formula & space group & case & theory & volume [Å^3/atom] & measured \\
\hline
Ni$_{2}$RuCuAl$_{2}$ & No. 115 & under 20 GPa pressure & PBE & 13.6 & - \\
PtPd$_{2}$NiGe$_{4}$ & No. 6 & +0.5% (001) biaxial strain & PBE & 16.0 & - \\
SnGe$_{2}$ & No. 12 & +3% (001) biaxial strain & MACE-MPA-0 (machine-learned potential) & 27.9 & - \\
Pb$_{2}$HfZrO$_{6}$ & No. 160 & under uniaxial strain of -0.5% in the [11-20] direction & MACE-MPA-0 (machine-learned potential) & 15.0 & - \\
Ga$_{5}$AlN$_{6}$ & No. 8 & - & PET-OMat-S (machine-learned potential) & 11.6 & - \\
YGa3 & Pm-3m & - & PBEsol & 18.6 & - \\
GaAl3N4 & Pm & +2.25% biaxial strain in the (001) plane & SevenNet-0 (machine-learned potential) & 11.2 & - \\
InAlAsSb & Pmm2 & - & PET-OMAD-S (machine-learned potential) & 28.4 & - \\
GeSiO4 & C2221 & -0.5% biaxial strain in the (010) plane & PBEsol & 14.5 & - \\
Ru & Fm-3m & - & PBEsol & 13.4 & Ru (P63/mmc): volume = 13.57 Å³/atom (diffraction) \\
Si7Ge & P-43m & +1.2% biaxial strain in the (001) plane & PBEsol & 20.6 & - \\
InGaO$_{3}$ II & - & - & SevenNet-l3i5 (machine-learned potential) & 12.0 & volume = 11.42 Å³/atom (diffraction) \\
nitratine (sodium nitrate) & - & -0.75% (0001) biaxial strain & PBE+D3(BJ) & 12.4 & unstrained NaNO3 (R-3c): volume = 12.28 Å³/atom (diffraction) \\
Co$_{5}$Pd$_{3}$ & No. 12 & under uniaxial strain of -4.5% in the [010] direction & PET-OMat-S (machine-learned potential) & 12.5 & - \\
bismuth antimonide (BiSb) & No. 225 & - & PET-MAD-S 1.6 (machine-learned potential) & 31.9 & - \\
PtPdNi2Si4 & Pm & +1% biaxial strain in the (001) plane & MACE-MPA-0 (machine-learned potential) & 13.8 & - \\